Calculated properties

* PtTeI2 in P2_1/m, monoclinic: r2SCAN+rVV10 average volume per atom 32.9 Å³ per atom
* MgSc2Au in Fm-3m, cubic: r2SCAN+SOC average volume per atom 20.4 Å³ per atom
* Sc6AlGaSi4 in C2/m, -1.6% biaxial strain in the (001) plane: DFT-HSE06 average volume per atom 18.1 Å³ per atom
* SC16 gallium monoarsenide: bond-order (force field) average volume per atom 20.9 Å³ per atom; vs expt.: GaAs (F-43m): volume = 22.59 Å³/atom (diffraction)
* LiF (lithium fluoride): DFT-PBEsol average volume per atom 8.0 Å³ per atom; vs expt.: volume = 8.17 Å³/atom (diffraction)
* Rb2VF4 in I4/mmm, tetragonal: HISS average volume per atom 17.3 Å³ per atom
* PbFCl-type yttrium sulfofluoride: DFT-PBEsol average volume per atom 15.8 Å³ per atom; vs expt.: YSF (P63/mmc): volume = 19.75 Å³/atom (diffraction)
* Nb6Mn4AgPd in I4/mmm: DFT-PBEsol average volume per atom 14.9 Å³ per atom
* Hg4STe3 in P3m1, trigonal: MS1 average volume per atom 32.6 Å³ per atom
* Ga2Al4N3As3 in Cm, +1.6% uniaxial strain along [100]: DFT-PBEsol average volume per atom 16.1 Å³ per atom
* NaScGeBr3Cl3 in P1: PET-MAD-S 1.6 (machine-learned potential) average volume per atom 28.0 Å³ per atom
* Nb2TiSnS8 in P-1, triclinic: vdW-DF2 average volume per atom 23.3 Å³ per atom
* ZrNb2TaS8 in P3m1: rVV10 average volume per atom 20.8 Å³ per atom
* Zr2CSb in P6_3/mmc, hexagonal: DFT-r2SCAN average volume per atom 18.0 Å³ per atom
* HfZrTa2Ge2 in I4mm, tetragonal: DFT-PBEsol average volume per atom 18.0 Å³ per atom
* TiPdAu in I4mm, tetragonal, (110) plane strained biaxially by -1%: HSEsol average volume per atom 15.2 Å³ per atom
* Nb2TaMo in Cmm2: MS-PBEl average volume per atom 17.2 Å³ per atom
* Mg2LaHgP3 in P6_3/mmc, hexagonal, +2.4% [11-20] uniaxial strain: optPBE-vdW average volume per atom 24.8 Å³ per atom
* ZrAuIn in P6_3mc, hexagonal: r2SCAN+SOC average volume per atom 21.0 Å³ per atom
* kesterite-type copper zinc tin sulphide: DFT-PBEsol average volume per atom 19.4 Å³ per atom; vs expt.: volume = 20.02 Å³/atom (293 K, diffraction)
* Zr4NiSn in I422: DFT-r2SCAN average volume per atom 20.7 Å³ per atom
* NbTi2Se6 in R-3, rhombohedral: r2SCAN+D3(BJ) average volume per atom 21.8 Å³ per atom
* KMg2Cd2Sb3 in R-3m: r2SCAN+D4+SOC average volume per atom 30.2 Å³ per atom
* Sn2Hg2ZnS5 in R3m, rhombohedral: PET-MAD-S 1.6 (machine-learned potential) average volume per atom 27.5 Å³ per atom